First-principles data

Pd7Ag (space group Fm-3m) by EAM (force field) -> volume 15 Å³/atom
NiAs-type AlAs, +2% axial strain in the [0001] direction by MACE-MPA-0 (machine-learned potential) -> volume 19 Å³/atom [experiment: unstrained AlAs (F-43m): volume = 22.67 Å³/atom (diffraction)]
Ga4NP2As (space group Pmm2) by r2SCAN -> volume 18 Å³/atom
ordered In0.75Ga0.25Te0.5Se0.5 (space group R3m), (0001) in-plane biaxial strain of +2.4% by rev-vdW-DF2 -> volume 32 Å³/atom
CrRh4NiGa2 (space group P4/mmm) by r2SCAN (remark: doubtful) -> volume 13 Å³/atom
Cs2UI6 (space group P-3m1) by PBEsol -> volume 45 Å³/atom
Ce3Pt4Ge2Si2 (space group Immm), at 4.5 GPa by PET-OMat-S (machine-learned potential) -> volume 19 Å³/atom
AlIn3Br12 (space group C2), +0.8% biaxial strain in the (100) plane by HSE06+D3 -> volume 32 Å³/atom
Sc8ZrN6 (space group R-3), under an applied pressure of 1.5 GPa by PBEsol -> volume 14 Å³/atom
Ga2Al4As3N3 (space group P3m1) by PBEsol -> volume 16 Å³/atom
Re4Se5Te3 (space group P3m1) by rev-vdW-DF2 (remark: doubtful: it relaxed to a cell whose proportions differ from the given one's by over 8%) -> volume 22 Å³/atom
NaLiZnS2 (space group P3m1), (0001) in-plane biaxial strain of +1.5% by HSE06 -> volume 19 Å³/atom
AgCu6In (space group P-6m2) by PBEsol -> volume 13 Å³/atom
EuAgTeF (space group P4/nmm) by SevenNet-0 (machine-learned potential) -> volume 23 Å³/atom
Y5Ge3 (space group P63/mcm), at 6 GPa by r2SCAN -> volume 23 Å³/atom
Na2TaVS4 (space group P-6) by MACE-MPA-0 (machine-learned potential) -> volume 18 Å³/atom